Simulation summary

crystal & space group & case & theory & theoretical min. direct gap [eV] & expt. \\
\hline
Mg3In2O6 & R3m, No. 160 & - & GW (G0W0@HSE06) & 3.707 & - \\
InGa3Al2Sb6 & C222 & - & r²SCAN & 0.805 & - \\
sulphur & P3_221, No. 154 & [0001] axis strained uniaxially by +1.5% & DSH & 4.163 & - \\
gallium sesquisulfide & Pbcn, No. 60 & - & SCAN+rVV10 & 1.205 & Ga2S3 (α, monoclinic, Cc): optical gap = 3.44 eV \\
ScAgSSe & Cm, No. 8 & -3% (010) biaxial strain & optPBE-vdW & 1.446 & - \\
Ca2Sn3O8 & C2/m & +1% uniaxial strain along [010] & r²SCAN & 3.485 & - \\
AlBN2 & Pm & +1.5% biaxial strain in the (100) plane & rev-vdW-DF2 & 3.067 & - \\
MgCu2SiSe4 & I-42m & - & r²SCAN+rVV10 & 1.260 & - \\
Cu2ZnSnS4 & I-4 & - & B1WC & 1.214 & - \\
ordered In0.4Al0.6As0.6P0.4 & R3m, No. 160 & pressurized to 1.5 GPa & MS-B86bl & 1.767 & - \\
LiRbS & P42/mmc & - & DSH & 4.038 & - \\
wolframite-type magnesium molybdate & - & pressurized to 2 GPa & DD-RSH-CAM & 5.125 & MgMoO4 (C2/m): optical gap = 4.97 eV (the energy at which the edge's Urbach tails converge, from 100 to 500 K, by optical absorption, on a single crystal) \\
Na2HgCl2Br2 & C2, No. 5 & - & LDA & 1.986 & - \\
NaLiH4O2BrI & Pm, No. 6 & - & DD-r²SCANH & 6.589 & - \\
CsNaCdTe2 & I-4m2, No. 119 & - & HSE06 & 1.966 & - \\
ordered Mg0.5Zn0.5NaF3 & Fm-3m, No. 225 & - & LAK & 5.457 & - \\
cesium iodate & R3m, No. 160 & constrained to the RbIO3 lattice & HSE06 & 4.088 & unstrained CsIO3 (R3m): band gap = 4.2 eV (powder) \\
ordered Ge0.75Si0.25 & P-4m2, No. 115 & - & HSE06 & 1.259 & - \\
AlNbO4 & I-4m2 & -2% biaxial strain in the (001) plane & HSE06 & 3.071 & - \\
BaCu2GeS3Se & P1, No. 1 & - & PBEsol & 0.799 & - \\
BaGaPO & P3m1, No. 156 & - & HSE06 & 2.488 & - \\
ordered In0.8Al0.2P0.8As0.2 & Imm2, No. 44 & +1.5% (010) biaxial strain & TASK & 1.779 & - \\
PbSn4SeTe4 & I4mm, No. 107 & +3% (100) biaxial strain & HSE06 & 0.540 & - \\
ordered Zn0.25Cd0.75Se0.5Te0.5 & Cmm2, No. 35 & - & HSE06 & 1.422 & - \\